alpha-SnO (space group P4/nmm), sheet, 2 layers
functional: rev-vdW-DF2
cleavage energy: 0.4 J m-2

NZr (10-10) surface (space group P6$_3$/mmc), thickness t = 11.0 Å
functional: r²SCAN
work function: 3.6 eV
observed: NZr (Fm-3m): work function = 3.9 eV

GeP (space group C2/m), 2D sheet, layer number N = 1
functional: HSE06@PBE
calculated lowest direct bandgap: 2.483 eV
observed: bulk GeP (C2/m): band gap = 0.9 eV

Al5P4As (space group I-4), (100) surface, 17.4 Å film
functional: SCAN
electron affinity: 4.6 eV

PtPdGeSi (space group Pmn21)
functional: MACE-MPA-0 (machine-learned potential)
formation energy per atom: -0.6 eV atom⁻¹

Sc2GaN3, (10-10) film, about 8 Å thick ({211} on the underlying cubic axes), with Bi for the outermost Sc
functional: PBEsol
electron affinity: 4.1 eV

P (space group Cmce), point defect Se$_{\mathrm{P}}$, 1 out of 24
functional: PBE+D3(BJ)
substitution energy E$_{sub}$: 0.9 eV

NbSe$_2$ (space group P6$_3$/mmc)
functional: PBE
density of states N(E) averaged over approximately E$_F$ ± 0.4 eV: 0.598 states/eV per atom

Se$_5$Te$_3$ (space group Pm-3m)
functional: PET-OMAD-S (machine-learned potential)
V/N: 25 Å³ per atom

Mg3Zn2O5 (space group Immm), (001) surface, 22.7 Å film
functional: PBE0@PBE
electron affinity: 3.9 eV

CrI3 (space group P3112), sheet, 2 layers
functional: LDA
ionization potential (IP): 5.8 eV

MgO$_2$Zn (11-20) surface (space group R3m), thickness t = 9.8 Å
functional: PBE
electron affinity: 3.7 eV